DFT results

formula & symmetry & case & theory & remark & result & experiment \\
\hline
ZrTa2VSi2 & Cm & - & r2SCAN meta-GGA & - & ΔEf -0.54 eV atom⁻¹ & - \\
tetragonal EuCa3Zn2 & P4mm & - & PET-OMat-S (machine-learned potential) & - & stiffness matrix element C44 17.84 GPa; νH 0.207; vL (polycrystal) 3.507 km/s; transverse elastic wave velocity in the polycrystal 2.131 km/s; Debye temperature ΘD from the average sound velocity 223.3 K & - \\
NiCo2Sn2 & P3m1 & - & DFT-LDA & - & ΔEf -0.11 eV atom⁻¹ & - \\
tetragonal RhNi2Sn & P4/mmm & - & HSEsol & - & softest optical mode frequency at q = 0 (negative if unstable) 136.6 1/cm & - \\
wurtzite CdSe & - & +1% uniaxial strain along [1-100] & r2SCAN meta-GGA & - & mean atomic volume 29.0 A^3/atom & unstrained CdSe (P63mc): volume 28.05 Å³/atom (diffraction) \\
hexagonal SrAuP & P-6m2 & - & DFT (PBEsol) & - & DOS near EF (about ±0.2 eV) 0.216 states/eV per atom; GH 40.09 GPa; isotropic Young's modulus in the Voigt–Reuss–Hill (VRH) scheme 101.6 GPa; stiffness matrix element C11 158.8 GPa; stiffness matrix element C12 62.70 GPa; stiffness matrix element C13 39.33 GPa & - \\
hexagonal YPtAs & P-6m2 & - & DFT (PBEsol) & - & ΔEf -1.24 eV atom⁻¹ & - \\
tetragonal Pb4S2SeTe & P4mm & +3% uniaxial strain along [100] & r2SCAN meta-GGA & - & strain-induced change in total energy 4.472 meV per atom; uniaxial normal stress (compression negative) 1.607 GPa & - \\
orthorhombic Ta2NbSnS8 & Pmm2 & - & r²SCAN+rVV10 & - & mean atomic volume 20.6 A^3/atom & - \\
monoclinic Zr2GaSi2 & C2/c & - & DFT (PBEsol) & - & softest optical mode frequency at q = 0 (negative if unstable) 103.6 1/cm; electron-phonon coupling constant λ 0.518; electron MFP at 300 K 4.458 nm & - \\
Ba2RhPd & R3m & +2.25% uniaxial strain along [1-100] & HSE06 hybrid DFT & - & calculated electronic band gap 0.00 eV & - \\
monoclinic RbCdIrBr4Cl2 & C2 & +1.2% biaxial strain in the (100) plane & DFT (PBEsol) & - & softest optical mode frequency at q = 0 (negative if unstable) 32.66 1/cm; mean electronic dielectric constant ε∞ 3.565; static refractive index n(0) averaged over directions 1.888 & - \\
tetragonal Y4RuNi & I422 & - & DFT (PBEsol) & - & DOS near EF (about ±0.4 eV) 1.118 states/eV per atom; max. Γ phonon freq. (computed cell) 182.9 1/cm & - \\
tetragonal TaNi & P4/nmm & +1.5% biaxial strain in the (001) plane, other dimensions held & mBEEF & - & DOS near EF (about ±0.2 eV) 0.543 states/eV per atom; avg. Fermi velocity vF 4.522 10⁵ m/s; strain-induced change in total energy 8.853 meV per atom; average in-plane stress (tensile positive) 6.360 GPa & - \\
orthorhombic ZrPb & Cmcm & - & WC & - & calculated electronic band gap 0.00 eV & - \\
monoclinic K2CaZnSTe2 & Cm & - & TM & doubtful: it includes the strain energy of another functional's geometry & ΔEf -1.12 eV atom⁻¹ & - \\
orthorhombic CaS3 & Aea2 & -1.5% biaxial strain in the (001) plane & vdW-DF2 & - & mean atomic volume 23.6 A^3/atom & - \\
Ti2Ru3P2 & R3m & - & RPA@r²SCAN & - & ΔEf -0.67 eV atom⁻¹ & - \\
cubic WRu2Zn & Fm-3m & - & DFT-LDA & - & mean atomic volume 13.6 A^3/atom & - \\
cubic LiAgSe & F-43m & - & DFT (PBEsol) & - & mean atomic volume 19.1 A^3/atom & - \\
rhombohedral Ag2SiTeO6 & R3 & - & SevenNet-0 (machine-learned potential) & - & GH 20.57 GPa; isotropic Young's modulus in the Voigt–Reuss–Hill (VRH) scheme 57.56 GPa; stiffness matrix element C11 194.6 GPa; stiffness matrix element C12 97.27 GPa; stiffness matrix element C13 50.27 GPa; stiffness matrix element C33 119.0 GPa & - \\
hexagonal RuGa2Al6 & P-62m & - & r2SCAN meta-GGA & - & calculated electronic band gap 0.00 eV & - \\
monoclinic Zr2WS6 & C2/m & - & rVV10 & - & mean atomic volume 21.3 A^3/atom & - \\
monoclinic Au2AgCuIn2 & C2 & - & DFT (PBEsol) & - & softest optical mode frequency at q = 0 (negative if unstable) 23.57 1/cm & - \\
orthorhombic Cd3Cu & Pmm2 & on the lattice of Ag3Cu & r2SCAN meta-GGA & - & ρ(300 K) 3.6 μΩ-cm & - \\
monoclinic MgLa2TiO6 & C2/m & - & DFT (PBEsol) & - & compression modulus 160 GPa & - \\
tetragonal Zn2CdAl2 & I4/mmm & - & DFT (PBEsol) & without LO-TO splitting & highest-frequency Γ mode without LO–TO splitting 314 1/cm & - \\
hexagonal Ni2InSn & P63/mmc & - & LAK & - & ΔEf -0.03 eV atom⁻¹ & - \\
CuSn & P21/m & - & r2SCAN meta-GGA & - & softest optical mode frequency at q = 0 (negative if unstable) 82.90 1/cm & - \\
hexagonal Mo2Ru3Ni & P-6m2 & - & HSE06 hybrid DFT & - & mean atomic volume 13.9 A^3/atom & - \\
MgAlGaO4 & Imma & - & B1WC & - & mean atomic volume 9.8 A^3/atom & - \\
trigonal V2SiMoC4 & P3m1 & -1.5% biaxial strain in the (0001) plane & DFT-LDA & - & mean atomic volume 11.0 A^3/atom & - \\